First-principles data

crystal  space group  system  theory  calculated VBM–CBM gap [eV]  experiment
Ag1 Au1 Sn2  Pmma  -  AM05  0.00  -
Cu1 Ge2 O5 Sn1  P3m1  biaxial ε_∥ = +1.5%, (0001) plane  rev-vdW-DF2  0.00  -
Al1 As1 Ga1 Sb1  Pmm2  uniaxial strain ε = -2.25% along [100]  PBEsol  0.00  -
Cd1 Mg2 O4 Zn1  P4/mmm  biaxial ε_∥ = +1%, (110) plane  HSE06@PBE  1.72  -
As3 Ga1 In2  Imm2  -  r2SCAN  0.23  -
La1 Nb1 O4  P-4m2  -  HSE06@PBE  3.43  La1 Nb1 O4 (C2/c): optical gap = 4.35 eV (from a fit that allows for excitons, at an unstated temperature, by diffuse reflectance, on a powder)
Al1 B4 In1 Mn4  Cmmm  shear strain of +2.25% between the [001] and [100] directions  PBEsol  0.00  -
Nb1 S8 W3  -  atomically thin sheet, +1.2% uniaxial strain along the shortest lattice vector  PBEsol  0.00  -